DFT results

We ran HSEsol on a neutral Ti vacancy (14-fold site) in Ti5GaSi2 (I4/mcm) (32-atom cell) and found that its electronic density of states near the Fermi level (within about 0.4 eV) is 0.700 states/eV per atom. When the (11$\bar{2}$0) surface plane of WN$_{2}$ (No. 181) (9.7 Å slab) is calculated with HISS+SOC (remark: doubtful: it includes the strain energy of another functional's geometry), the surface energy σ is 2.99 J m⁻². We ran DFT (r2SCAN) on the (110) surface plane of CdHg$_{2}$Te$_{3}$ (No. 22) (7.5 Å slab) and found that its surface energy σ is 0.03 J m⁻². When AmOCl (No. 129) is calculated with DFT (r2SCAN) (remark: doubtful), the electronic density of states near the Fermi level (within about 0.4 eV) is 0.761 states/eV per atom and the near-E$_{F}$ spin polarization is 100 %. We ran DFT (LDA) on a lithium dopant on a silicon site (site 1 of 2) in 4H-SiC (1 of 16 replaced) (remark: doubtful: the moment doesn't fit the electron count, so bands are partly filled on this k-mesh) and found that its M$_{tot}$ per cell is 1.437 μB and its maximum local spin moment is 0.164 μB. When Fe2CoRu5Ga8 (I4/mmm) is calculated with DFT-PBEsol, the formation energy per atom is -0.26 eV per atom. We ran r2SCAN+SOC on NbRu$_{6}$Al$_{5}$ (No. 71) and found that its electronic density of states near the Fermi level (within about 0.4 eV) is 0.625 states/eV per atom. We ran hybrid DFT (HSE06) on the (100) surface plane of SrAl$_{2}$Te$_{4}$ (No. 125) (12.3 Å slab) and found that its mean nearest-neighbour (NN) spacing is 2.744 angstrom, its film thickness t from the outermost nuclear positions is 11.36 angstrom and its shortest interatomic distance is 2.613 angstrom. When a lithium dopant on a silicon site in NbPdSi (No. 62) (12.5% Li doping) is calculated with DFT-PBEsol, the electronic density of states near the Fermi level (within about 0.4 eV) is 0.541 states/eV per atom. When a phosphorus dopant on a boron site in AlB2-type CrB$_{2}$ (No. 191) (6.25% P doping) is calculated with BEEF-vdW, the electronic density of states near the Fermi level (within about 0.4 eV) is 0.605 states/eV per atom, the near-E$_{F}$ spin polarization is 44.04 %, the M$_{tot}$ per cell is 14.77 μB and the maximum local spin moment is 1.861 μB. We ran MGGAC on S substituting for Cl (site 2 of 2) in NiCl2 (P63mc) (1 in 16) and found that its M$_{tot}$ per cell is 14.99 μB and its maximum local spin moment is 1.638 μB. When ZrIrSb (No. 111) is calculated with DFT (r2SCAN), the elastic modulus C$_{33}$ is 243.7 GPa, the elastic modulus C$_{44}$ is 60.37 GPa, the Poisson's ratio (Voigt–Reuss–Hill average) is 0.309, the longitudinal wave velocity of the polycrystalline aggregate is 4.781 km s⁻¹, the polycrystalline transverse sound velocity is 2.515 km s⁻¹ and the Debye temperature from elastic wave velocities is 300.3 K. Experimentally, ZrIrSb (F-43m) has a longitudinal speed of sound of 4.479 km/s (polycrystal, 97% dense, 295 K, ultrasonic measurement), a transverse speed of sound of 2.486 km/s (polycrystal, 97% dense, 295 K, ultrasonic measurement) and a Debye temperature of 297 K (polycrystal, 97% dense, from elastic constants, from ultrasonic sound speeds). We ran DFT (r2SCAN) on the neutral rubidium vacancy in Rb$_{2}$ZnPo$_{2}$ (No. 72) (30-atom simulation cell) and found that its average outward movement of the atoms coordinating the defect site is -0.007 angstrom and its largest displacement of a host atom is 0.169 angstrom. We ran DFT-PBEsol on neutral germanium on the cobalt site in TiRuCoGe (No. 216) (32-atom supercell, elemental reference states) and found that its ΔE$_{f}$ is 2.14 eV. We ran BLYP on Fe3Pt2Ni (C2/m) (remark: doubtful: it includes the strain energy of another functional's geometry) and found that its formation energy per atom is -0.10 eV per atom. We ran DFT (LDA) on the neutral chlorine vacancy (site 1 of 2) in Na$_{2}$LiTlCl$_{6}$ (No. 146) (40-atom simulation cell) and found that its calculated widest DOS gap near the Fermi level E$_{F}$ is 2.773 eV and its calculated electronic gap between occupied and empty levels is 0.157 eV. When the (10$\bar{1}$0) surface plane of VAl$_{5}$ (No. 182) (8.4 Å slab) is calculated with DFT (r2SCAN), the electronic density of states near the Fermi level (within about 0.2 eV) is 0.481 states/eV per atom, the near-E$_{F}$ spin polarization is -7.60 % and the maximum local spin moment is 2.530 μB. We ran DFT (r2SCAN) on a nitrogen dopant on an oxygen site in Rb$_{2}$PdO$_{2}$ (No. 71) (1 of 14 replaced) and found that its M$_{tot}$ per cell is 1 μB and its maximum local spin moment is 0.533 μB. We ran DFT-PBEsol on a neutral O interstitial in YTiNO2 (I212121) (40-atom cell, from the pure elements) and found that its ΔE$_{f}$ is 0.89 eV. When a bismuth dopant on a silicon site (5-fold site) in CaCu$_{4}$Si$_{3}$ (No. 123) (1 of 12 replaced) is calculated with r2SCAN+SOC, the electronic density of states near the Fermi level (within about 0.4 eV) is 0.325 states/eV per atom. We ran PBEsol+D3(BJ) on the (11$\bar{2}$0) surface plane of BaGaAl (No. 187) (4.4 Å slab) and found that its E$_{vac}$ − E$_{F}$ is 2.89 eV. We ran TASK on Sb substituting for Se (site 1 of 4) in TaMoS2Se2 (P3m1) (1 in 12) and found that its electronic density of states near the Fermi level (within about 0.4 eV) is 0.474 states/eV per atom. When Cr$_{2}$Mn$_{3}$Al (No. 123) is calculated with HISS, the electronic density of states near the Fermi level (within about 0.2 eV) is 0.226 states/eV per atom. We ran SCAN on the neutral tin vacancy (site 2 of 2) in CdSnSe$_{2}$ (No. 2) (24-atom supercell, elemental reference states) (remark: doubtful: it includes the strain energy of another functional's geometry) and found that its ΔE$_{f}$ is 0.51 eV. We ran hybrid DFT (HSE06) on an arsenic dopant on a silicon site in Pt$_{5}$AgSi (No. 123) (1 of 4 replaced) and found that its electronic density of states near the Fermi level (within about 0.4 eV) is 0.527 states/eV per atom. When neutral tantalum on the zirconium site in ZrTaS$_{2}$Te$_{2}$ (No. 156) (24-atom supercell, elemental reference states) is calculated with DFT (r2SCAN) (remark: doubtful: it includes the strain energy of another functional's geometry), the ΔE$_{f}$ is 1.80 eV. We ran DFT-PBEsol on Co$_{4}$ZnSi$_{3}$ (No. 146) and found that its net magnetic moment μ is 0.20 Bohr magnetons per atom. When the neutral calcium vacancy in CaY$_{3}$Ag$_{4}$ (No. 123) (32-atom simulation cell) is calculated with DFT-PBEsol, the electronic density of states near the Fermi level (within about 0.4 eV) is 0.764 states/eV per atom. We ran hybrid DFT (HSE06) on B20 NiSi and found that its electronic density of states near the Fermi level (within about 0.4 eV) is 0.233 states/eV per atom. When the (010) surface plane of NiSnSb (No. 31) (10.9 Å slab) is calculated with DFT (r2SCAN), the calculated band gap is 0.00 eV. When a lead dopant on a gallium site (site 2 of 2) in ordered Ga$_{0.75}$Al$_{0.25}$Sb (No. 38) (8.33% Pb doping) is calculated with DFT (r2SCAN), the cell parameter a is 4.390 angstrom, the b-axis lattice constant is 8.764 angstrom, the lattice parameter c is 12.39 angstrom, the mean dopant-site bond length (CN = 4) is 2.934 angstrom and the change in cell volume per atom is 2.658 %. When wurtzite InSb (No. 186) is calculated with DFT-PBEsol, the bulk modulus B is 43 GPa. Experimentally, InSb (zincblende, F-43m) has a bulk modulus of 47.4 GPa.